According to r²SCAN+rVV10, trigonal GaZn2K3Sb3 (space group P31m) has a bulk modulus of 28 GPa.

At the r²SCAN level, orthorhombic AuRbTeO6 (space group Imma) shows a bulk modulus of 110 GPa.

At the r²SCAN level, tetragonal potassium iododichloride (space group P4/mmm) shows a volume of 35.9 Å³/atom. Measurements on KICl2 (P21/c) find a volume of 33.47 Å³/atom (diffraction).

At the r²SCAN+rVV10 level, cubic NiCs2Br6 (space group Fm-3m) shows a formation energy of -1.16 eV/atom.

At the r²SCAN level, FeBeB (space group P4/nmm) shows a largest atomic moment of 1.54 μB, a magnetisation of 0.00 T, a size of the spin polarisation at Fermi level of 0.0 % and a lead of parallel spins over the best other order of -38 meV per magnetic atom.

At the r²SCAN+rVV10 level, rhombohedral InZn2CdTe4 (space group R3m) shows a magnetic moment of 0.00 μB/atom.

At the r²SCAN level, tetragonal chromium(IV) oxide (space group I-42d) shows a volume of 16.8 Å³/atom. As measured, CrO2 (P42/mnm) has a volume of 9.50 Å³/atom (diffraction).

At the r²SCAN+rVV10 level, monoclinic TaPbO4 (space group C2/c) shows a density of 9.61 g/cm³, an energy above competing phases of 37 meV/atom and a cohesive energy of 6.13 eV/atom.

At the r²SCAN level, tetragonal Co2La3N4 (space group I4/mmm) shows a largest atomic moment of 1.36 μB, a magnetisation of 0.00 T, a size of the spin polarisation at Fermi level of 0.0 % and a lead of parallel spins over the best other order of -138 meV per magnetic atom.

At the r²SCAN+rVV10 level, tetragonal WTa5Te2 (space group P4mm) shows a lowest plasma frequency of any direction of 1.06 eV, a highest plasma frequency of any direction of 3.13 eV, a root-mean-square Fermi velocity of 3.30 10⁵ m/s, a resistivity times mean free path of 27.3 10⁻¹⁶ Ω m², a resistivity times mean free path, along the best axis of 19.6 10⁻¹⁶ Ω m² and a resistivity times mean free path, along the worst axis of 127.8 10⁻¹⁶ Ω m².

According to r²SCAN, tetragonal U2RbO6 (space group P4/nmm) (element: O) has a field gradient Vzz at O of 2.96 10²¹ V/m², an asymmetry η of the gradient at O of 0.00, a quadrupole coupling of ¹⁷O of 1.83 MHz and a frequency of ¹⁷O's highest NQR line of 0.55 MHz.

At the HSE level, cubic HfSrF6 (space group Fm-3m) shows a calculated band gap of 9.28 eV.

According to HSE, tetragonal PtPbF4 (space group I4/mcm) has a calculated band gap of 3.63 eV.

At the optB86b-vdW level, orthorhombic LiAuO2H2 (space group Pccm) shows a volume of 11.1 Å³/atom.

At the rev-vdW-DF2 level, rhombohedral trifluoroarsine (space group R3m) shows a volume of 17.4 Å³/atom.

At the r²SCAN level, cubic Al2NiFe (space group Fm-3m) (spin-restricted) shows a volume of 11.5 Å³/atom.